* wurtzite lithium chloride(11-20) surface, 13.7 Å thick film: HSE06@PBE ionization potential (IP) 8.60 eV
* Al3As2Sb(100) surface (space group I-4m2), 8.3 Å thick film: DFT (PBE) ionization potential (IP) 4.97 eV
* SnGe3 (space group C2/m), (001) surface, 7.1 Å film, hydrogen-capped: vdW-DF ionization potential (IP) 4.78 eV
* alpha-lead(II) oxide, 2D sheet, number of layers: 4: revPBE ionization potential (IP) 4.01 eV
* InGaSeS, 2D sheet: r2SCAN meta-GGA (remark: doubtful) ionization potential (IP) 6.54 eV
* zinc-blende gallium phosphide(110) surface, 15.4 Å thick film: PBE+D3(BJ) ionization potential (IP) 5.27 eV; vs experiment: ionisation energy 5.95 eV ((110) face)
* InGa5P6(010) surface (space group Cm), 5.8 Å thick film: DFT (PBEsol) ionization potential (IP) 5.44 eV
* Cs2Ga2Br3Cl3 (space group Fmm2), (110) surface, 15.0 Å film: DFT (PBEsol) ionization potential (IP) 5.50 eV
* defect stannite zinc indium selenide(101) surface, 5.2 Å thick film: PBE+D3(BJ) ionization potential (IP) 6.19 eV
* Si2GeN4 (space group P21/m), (010) surface, 4.5 Å film: DFT (PBEsol) ionization potential (IP) 6.11 eV
* In4Te2SeS (space group Pm), 2D sheet, 1 ML: DFT-LDA ionization potential (IP) 5.90 eV
* In4AlP3Sb2 (space group R3m), (11-20) surface, 4.3 Å film: DFT-LDA ionization potential (IP) 5.40 eV
* rutile-type silica(100) surface, 18.9 Å thick film: revPBE ionization potential (IP) 8.20 eV; vs experiment: SiO2 (amorphous): ionisation energy 9.4 eV
* galena (lead sulfide) (space group Fm-3m), (001) face, 14.8 Å thick film: HSE06 hybrid DFT ionization potential (IP) 4.60 eV; vs experiment: PbS (Fm-3m): ionisation energy 5 eV (photoemission threshold)
* Sb4Se3Te3(010) surface (space group C2/m), 4.2 Å thick film: WC ionization potential (IP) 4.86 eV
* Al3NPAs(11-20) surface (space group P3m1), 3.7 Å thick film: DFT-LDA ionization potential (IP) 5.72 eV
* HfZrSe4 (space group C2/m), 2D sheet, number of layers: 2: DFT-LDA ionization potential (IP) 5.68 eV
* Ga4TeSe2S (space group P2/m), 2D sheet, number of layers: 2: HSE06@PBE ionization potential (IP) 5.63 eV
* Al2AsBi(11-20) surface (space group R3m), 8.6 Å thick film: DFT (PBEsol) ionization potential (IP) 4.56 eV
* ScInN2(110) surface (space group P4/mmm), 9.1 Å thick film: DFT (PBE) ionization potential (IP) 3.85 eV
* NaSb(001) surface (space group P2_1/c), 5.6 Å thick film: HSE06@PBE ionization potential (IP) 3.94 eV
* ceria (CeO2), (111) face, 9.5 Å thick film: PBE+D3(BJ) ionization potential (IP) 6.31 eV; vs experiment: CeO2 (Fm-3m): ionisation energy 7.7 eV (film, (111) face, photoelectron spectroscopy)
* GaAlPSb(11-20) surface (space group R3m), 4.1 Å thick film: DFT (PBE) ionization potential (IP) 5.39 eV
* GeSiN2O, thin film exposing the (100) face, film thickness ~10 Å, plane indexed on the ordered lattice: PBE0@PBE ionization potential (IP) 8.13 eV
* InGa4As5(11-20) surface (space group R3m), 4.1 Å thick film: DFT (PBE) ionization potential (IP) 5.21 eV
* zinc-blende AlAs (space group F-43m), (110) surface, 10.0 Å film: HSE06@PBE ionization potential (IP) 5.74 eV; vs experiment: AlAs (F-43m): ionisation energy 6 eV
* MgZn2S3(010) surface (space group Cm), 11.5 Å thick film: SCAN ionization potential (IP) 6.23 eV
* Bi2O2Se (space group I4/mmm), (101) surface, 7.4 Å film: DFT (PBEsol) ionization potential (IP) 4.76 eV; vs experiment: Bi2O2Se (I4/mmm): ionisation energy 5.1 eV (n-type, valence band level)
* CaV2As2 (space group P-3m1), (11-20) surface, 3.9 Å film: DFT (PBEsol) ionization potential (IP) 4.18 eV
* AuTlI4 (space group P2_1/c), 2D sheet, number of layers: 2: DFT-LDA ionization potential (IP) 5.78 eV
* GaAlTeO6(100) surface (space group P-42_1m), 6.9 Å thick film: HSE06@PBE ionization potential (IP) 9.10 eV
* MgZnO2(010) surface (space group Cm), 4.9 Å thick film: DFT-LDA ionization potential (IP) 5.85 eV